DFT results

Task: estimate the PBE result for the CuZn (112̄0) surface (R3̄m) (3.9 Å film).
Answer: WF 3.96 eV

Task: estimate the r2SCAN result for the C38-type manganese aluminum germanide (001) surface (5.8 Å film).
Answer: magnetization M 1.20 μ_B/atom

Task: estimate the r2SCAN result for ZrTa₂C₃ (P3̄m1).
Answer: unit cell dimension a 3.206 Å, cell parameter along the c axis 7.871 Å, calculated density 11.59 g/cm3, average distance from each atom to its closest neighbor 2.252 Å and minimum nearest-neighbour distance 2.234 Å

Q: What does WC give for an antimony dopant on a selenium site (Sb_Se) in pyrite palladium diselenide (12.5% Sb)?
A: The DOS near E_F (about ±0.4 eV) is 0.543 states/eV per atom.

Task: estimate the PBE result for the WC-type molybdenum monophosphide (112̄0) surface (4.9 Å film).
Answer: WF 4.70 eV

Q: What does HSE06 give for Sb substituting for Te (next to 3 Cd and 1 Hg) in CdHgTe2 (R3m) (1 in 14) (remark: doubtful: the step to a band edge, which was taken from another method's bands, may not hold here)?
A: The calculated ε(lowest unoccupied) − ε(highest occupied) is 0.000 eV.

Task: estimate the PET-OMat-S+D3(BJ) (machine-learned potential) result for the neutral antimony self-interstitial (Sbᵢ) in ScSb₃Se₄Te₂ (Cm) (30-atom cell, from the pure elements).
Answer: defect formation enthalpy ΔH_f 1.87 eV

Q: What does PBEsol give for the SnGeO₄ (100) surface (I4̄m2) (3.9 Å film)?
A: The ionisation energy is 7.53 eV.

Task: estimate the PBE result for NaSbSe2 (Fd-3m).
Answer: volume 26.3 Å^3/atom

Q: What does r2SCAN give for NbV₅Ga₂ (P4̄m2)?
A: The DOS near E_F (about ±0.4 eV) is 1.273 states/eV per atom.

Q: What does LDA give for the manganese(II) telluride (112̄0) surface (P6₃/mmc) (8.1 Å film) (remark: doubtful)?
A: The DOS near E_F (about ±0.4 eV) is 1.198 states/eV per atom.

Task: estimate the PBEsol result for CuAuSn (I4/mmm).
Answer: volume 17.9 Å^3/atom

Task: estimate the PBE result for a neutral zinc vacancy defect (Vac_Zn) in MnZnS₂ (Cm) (32-atom cell) (remark: doubtful).
Answer: net spin magnetic moment per cell 0.198 Bohr magnetons and maximum atom-resolved spin moment 3.897 Bohr magnetons

Q: What does PBEsol give for the L12 Fe₃Pt (111) surface (Pm3̄m) (4.2 Å film)?
A: The DOS near E_F (about ±0.2 eV) is 1.272 states/eV per atom, the spin polarization near the Fermi level is -63.61 % and the maximum atom-resolved spin moment is 2.773 Bohr magnetons.

Q: What does PBEsol give for the FeAlF₅ (100) surface (Immm) (7.2 Å film)?
A: The ionisation energy is 4.51 eV.

Q: What does rSCAN give for the HfSnO₄ (100) surface (Cmmm) (6.7 Å film)?
A: The electron affinity (EA) is 5.82 eV.

Task: estimate the LDA result for the wurtzite gallium(III) nitride (101̄0) surface (P6₃mc) (8.3 Å film).
Answer: calculated smallest direct gap 1.678 eV
In the lab, bulk GaN (wurtzite, P63mc) shows a band gap of 3.4 eV (at Γ).

Q: What does PBE give for the InGa₂AlAs₄ (112̄0) surface (R3m) (10.3 Å film)?
A: The electron affinity (EA) is 4.13 eV.

Q: What does MACE-MPA-0 (machine-learned potential) give for osbornite (titanium mononitride)?
A: The formation enthalpy is -1.78 eV/atom.
Experiment gives it a formation enthalpy of -336 kJ/mol (NaCl type, 298 K).

Task: estimate the rev-vdW-DF2 result for CsLi₃S₂ (P3̄m1).
Answer: average electron effective mass 0.42 m_0

Task: estimate the r2SCAN result for a vanadium dopant on a titanium site in HfTiC (Cmmm) (1 in 8).
Answer: ΔE_sub 0.37 eV

Task: estimate the SevenNet-0 (machine-learned potential) result for dilithium carbonate (P2₁/m).
Answer: volume 10.9 Å^3/atom
When Li2CO3 (C2/c) is measured, the volume is 9.74 Å³/atom (diffraction).

Q: What does PBE give for Ti₃Nb₃Al₂C₄ (P3̄m1) (remark: doubtful: it includes the strain energy of another functional's geometry)?
A: The formation enthalpy is -0.75 eV/atom.

Q: What does PBE give for a carbon dopant on a nitrogen site (C_N) in calcium pernitride (I4/mmm) (1 in 16)?
A: The DOS near E_F (about ±0.4 eV) is 0.455 states/eV per atom.